| crystal | symmetry | case | theory | result | observed |
|---|---|---|---|---|---|
| InNiSn | No. 216 | - | DFT (PBEsol) | lowest Γ-point phonon frequency excluding acoustic modes (imaginary reported as negative) 142.0 cm^-1; electron-phonon mass enhancement parameter λ 0.261; electron mean free path at 300 K 17.60 nm | - |
| AgCuAsO4 | No. 82 | - | PBEsol+SOC | largest single-site spin moment (m_max) 0.530 μ_B; maximum absolute local orbital moment 0.112 μ_B | - |
| diantimony pentoxide | No. 43 | +1% equibiaxial strain in (001) | DFT (r2SCAN) | average volume per atom 14 Å^3/atom | unstrained Sb2O5 (C2/c): volume = 11.37 Å³/atom (diffraction) |
| ZrPtGa5 | No. 123 | - | hybrid DFT (HSE06) | electronic density of states near the Fermi level (within about 0.2 eV) 0.264 states/eV per atom | - |